Simulation summary

With DD-RSH-CAM, we obtain for AuK₅O₂S [P4/mmm] a computed lowest direct band-gap energy E_dir of 4.678 eV.
Calculations on TiAu₂Cs₂S₄ [C222] with DFT-HSE06 yield a computed energy gap of 1.90 eV.
With DFT-r2SCAN, we obtain for Ti4ZnInO2 [P-6m2] (+2.4% biaxial strain in the (10-10) plane) an electronic density of states near the Fermi level (within about 0.2 eV) of 0.707 states/eV per atom, a strain energy per atom of 13.06 meV atom⁻¹ and an average in-plane normal stress (+ tensile, − compressive) of 6.297 GPa.
With DFT-r2SCAN, we obtain for NbTaHf [I4mm] an ab-plane electron-phonon resistivity at 300 K of 37.74 uOhm cm, a phonon-limited resistivity along the c axis at 300 K of 65.73 uOhm cm, an electron-phonon coupling constant λ of 1.313 and an electron mean free path λ (300 K) of 1.785 nm. When NbTaHf (alloy, Im-3m) is measured, the electron–phonon coupling constant is 0.868 (by McMillan's formula, McMillan formula).
Calculations on PbLaNaSeTe2 [Cmcm] with WC (remark: doubtful: it includes the strain energy of another functional's geometry) yield an E_f of -0.99 eV/atom.
Calculations on TlYSe₂ [P6₃/mmc] ((0001)-plane biaxial strain: -2%) with DFT-PBEsol yield a strain energy per atom of 5.615 meV atom⁻¹ and an average in-plane normal stress (+ tensile, − compressive) of -1.662 GPa.
With DFT (LDA), we obtain for RbMgAgTe2 [I-4m2] (-0.5% uniaxial strain along [001]) a mean atomic volume of 29.1 A^3/atom.
With PET-OMat-S (machine-learned potential), we obtain for BaZn3Ga [I4mm] a lowest zone-centre optic mode frequency (negative when imaginary) of 54.58 cm^-1.
With DFT-PBEsol, we obtain for B-V₂O₅ [C2/c] (remark: without LO-TO splitting) a top zone-centre optical mode of 944 cm^-1. Experimentally, V2O5 (Pmmn) has a highest zone-centre phonon of 992 cm⁻¹ (Raman spectroscopy).
Calculations on Hf₂N [P-3m1] with DFT-PBEsol yield a computed energy gap of 0.00 eV.
Calculations on BaCsF₃ [R3c] with DFT-HSE06 yield a calculated density of 4.299 g/cc, an average nearest-neighbor distance of 2.657 angstrom, a unit cell dimension a of 7.093 angstrom, a cell parameter along the c axis of 17.41 angstrom and an average nearest-neighbor distance at the 6-coordinate Cs site of 3.092 angstrom.
Calculations on Al₂Ag₂Mg [C2/m] (pressurized to 4.5 GPa) with DFT-r2SCAN yield a mean atomic volume of 16.6 A^3/atom.
Calculations on B₂ClBr₅ [Pm] (pressurized to 4 GPa) with rVV10 yield a mean atomic volume of 23.4 A^3/atom.
With DFT (LDA), we obtain for RuLiBr₆ [R-3] (remark: not the ground state) an electronic density of states near the Fermi level (within about 0.2 eV) of 1.012 states/eV per atom, a spin polarization ratio near the Fermi energy of -3.95 % and a maximum local spin moment of 0.694 μ_B.
With DFT-PBEsol, we obtain for Ag₃CoC₆P₆ [P-31m] an E_f of 1.20 eV/atom.
With LDA (VWN)+SOC, we obtain for RhPd [P-3m1] a computed energy gap of 0.00 eV.
With DFT-HSE06, we obtain for VBiO₄ [I4₁/a] (same cell size and shape as InVO₄) (remark: without LO-TO splitting) a top zone-centre optical mode of 925 cm^-1. When unstrained VBiO4 (C2/c) is measured, the highest zone-centre phonon is 820 cm⁻¹ (powder, symmetric V-O stretching, Raman-active modes only, Raman spectroscopy).
Calculations on Al₃AuAs₂Se₂ [P-4m2] with DFT-r2SCAN yield a hole conductivity effective mass (directional harmonic mean) of 0.355 m0.
With AM05+SOC, we obtain for Pd₃Mg₂Sb [P-3m1] ((0001)-plane biaxial strain: +2.4%) an electronic density of states near the Fermi level (within about 0.2 eV) of 0.352 states/eV per atom.
With DFT-r2SCAN, we obtain for CaGe [Cmcm] (remark: doubtful) an average electron speed at the Fermi level of 3.963 10⁵ m/s.
With DFT-PBEsol, we obtain for W2O3 [R-3c] an E_f of -1.63 eV/atom.
With BLYP, we obtain for MoNb₅ [P4/mmm] an electronic density of states near the Fermi level (within about 0.2 eV) of 1.277 states/eV per atom.
With r²SCAN+rVV10, we obtain for ZrSHCl [R3m] (-2.4% uniaxial deformation along [1-100]) a computed lowest direct band-gap energy E_dir of 2.457 eV.
Calculations on Pt₅Mo [P2/m] with DFT-HSE06 yield a computed energy gap of 0.00 eV.
With DFT-PBEsol, we obtain for SrBa₃N₄I₂ [P1] an E_f of -1.15 eV/atom.
With PET-MAD-S 1.6 (machine-learned potential), we obtain for IrLaAs₂ [R-3m] a mean atomic volume of 20.5 A^3/atom.
Calculations on CaCs₂Cl₂I₂ [I4/mmm] with DFT-PBEsol (remark: doubtful) yield a hole conductivity effective mass (directional harmonic mean) of 1.122 m0.
Calculations on TlBa₂SbO₆ [I4/m] with mBEEF yield a computed lowest direct band-gap energy E_dir of 0.702 eV.
Calculations on Hf₂C [R-3m] with PET-OMAD-S (machine-learned potential) yield a B0 of 127 GPa.
With DFT-PBEsol, we obtain for BiLa₄SbO₄ [Cmmm] a B0 of 67 GPa.
Calculations on Cd3Ga3Te2SeI3 [P31m] with r²SCAN+D3(BJ) yield a mean atomic volume of 32.3 A^3/atom.
Calculations on In₂Cu [Fm-3m] with MS2 yield a mean atomic volume of 20.2 A^3/atom.